Calculated properties

- rhombohedral KMgZnBO3Br2 (R3): DSH calculated band gap 7.85 eV
- orthorhombic Rb2CuAuO4 (Amm2): r²SCAN volume 20.7 Å³/atom
- LaLu2Zn (P4mm): PBEsol bulk modulus 49 GPa
- tetragonal In4GaAl3Sb8 (P-4m2): PET-OMat-S (machine-learned potential) (remark: without LO-TO splitting) highest zone-center phonon frequency 304 cm-1
- K2NaLiZn2O4 (Cm): r²SCAN (remark: without LO-TO splitting) highest zone-center phonon frequency 584 cm-1
- Hg2Cu3S5 (R3m): r²SCAN volume 20.2 Å³/atom
- tetragonal Ir2InSn (P4/mmm): HSE06 lowest optical phonon at the zone centre (negative if imaginary) 65.38 cm⁻¹
- PtSn (P213): HSE06 formation energy -0.44 eV/atom; vs measured: PtSn (NiAs type, P63/mmc): formation enthalpy = -117 kJ/mol (298 K)
- AuPbAs (R3m): PET-MAD-S 1.6+D3(BJ) (machine-learned potential) shear modulus (Hill average) 13.27 GPa, Young's modulus (Hill average) 36.10 GPa, elastic constant C11 49.41 GPa, elastic constant C12 20.29 GPa, elastic constant C13 32.23 GPa, elastic constant C33 193.3 GPa
- Sc2C (R-3m): PET-OMAD-S (machine-learned potential) volume 17.2 Å³/atom
- monoclinic YSc3Al4Ge4 (Cm): r²SCAN+rVV10 density of states within about 0.4 eV of the Fermi level 0.307 states/eV per atom
- orthorhombic Cs4Cu3Ag (Pmm2), biaxially strained by +1% in the (001) plane: r²SCAN+D3(BJ)-ATM energy relative to the unstrained cell 0.503 meV/atom, mean in-plane stress, positive in tension 0.211 GPa
- trigonal La3SbBi2 (P-3m1): MACE-MPA-0 (machine-learned potential) lowest optical phonon at the zone centre (negative if imaginary) 59.13 cm⁻¹
- cubic Y4C3 (I-43d): PBEsol formation energy -0.30 eV/atom
- tetragonal CaRu2Sb2 (I4/mmm): PET-OMat-S (machine-learned potential) shear modulus (Hill average) 34.05 GPa, Young's modulus (Hill average) 89.89 GPa, elastic constant C11 146.1 GPa, elastic constant C12 66.77 GPa, elastic constant C13 51.21 GPa, elastic constant C33 123.8 GPa
- orthorhombic Al4N3Sb (Pmm2), lattice fixed to that of Al4N3As: r²SCAN density of states within about 0.2 eV of the Fermi level 0.105 states/eV per atom
- cubic CuGaC4N4 (P-43m): r²SCAN calculated band gap 3.34 eV
- tetragonal Sc3SiO (P4/mbm): MACE-MPA-0 (machine-learned potential) shear modulus (Hill average) 53.96 GPa, Young's modulus (Hill average) 138.2 GPa, elastic constant C11 172.7 GPa, elastic constant C12 54.72 GPa, elastic constant C13 78.73 GPa, elastic constant C33 179.7 GPa
- ZrVNi2Ge4 (P4mm), on the lattice of ZrTiNi2Ge4: r²SCAN+rVV10 calculated band gap 0.00 eV
- orthorhombic KVTe3 (C222_1): r²SCAN shear modulus (Hill average) 7.99 GPa, Young's modulus (Hill average) 21.21 GPa, Poisson's ratio (Hill average) 0.327, longitudinal speed of sound in a polycrystal 2.502 km/s, transverse speed of sound in a polycrystal 1.269 km/s, elastic Debye temperature 133.9 K
- ZrCu2Ga (Fm-3m): r²SCAN density of states within about 0.2 eV of the Fermi level 0.278 states/eV per atom, mean Fermi velocity 7.955 10⁵ m/s, Drude plasma energy (mean over directions) 5.547 eV, resistivity times mean free path, ρλ (mean over directions) 12.39 10⁻¹⁶ Ω m²
- tetragonal ordered Sn0.5Si0.5O2 (I4_1/a): PBEsol (remark: without LO-TO splitting) highest zone-center phonon frequency 886 cm-1
- monoclinic YScO4 (Cm): r²SCAN lattice constant a 6.687 Å, lattice constant b 3.558 Å, lattice constant c 5.945 Å, density 4.672 g/cm³, mean distance to the nearest neighbour 1.920 Å, β of the conventional cell 96.06 °
- tetragonal BaMnGa2Ge (P4/mmm): MACE-MPA-0 (machine-learned potential) bulk modulus 55 GPa
- trigonal SnSi6C (P3m1): r²SCAN (remark: without LO-TO splitting) highest zone-center phonon frequency 599 cm-1
- trigonal CdHg4Zn3Te8 (P3m1): PET-OMat-S (machine-learned potential) (remark: without LO-TO splitting) highest zone-center phonon frequency 173 cm-1
- hexagonal Rb2Ag2SeTe (P-6m2): ωB97X calculated band gap 4.77 eV
- InVO4-III, +0.75% [010]/[001] shear strain: rVV10 calculated smallest direct gap 3.212 eV
- hexagonal La2Ni2GeP (P-6m2): HISS volume 20.0 Å³/atom
- rock-salt RbCl (Fm-3m): PBEsol volume 35.0 Å³/atom; vs measured: volume = 35.60 Å³/atom (diffraction)
- hexagonal LiSrBi (P6_3/mmc): PBEsol (remark: without LO-TO splitting) highest zone-center phonon frequency 352 cm-1
- ScInS2 (R-3m): TM volume 22.0 Å³/atom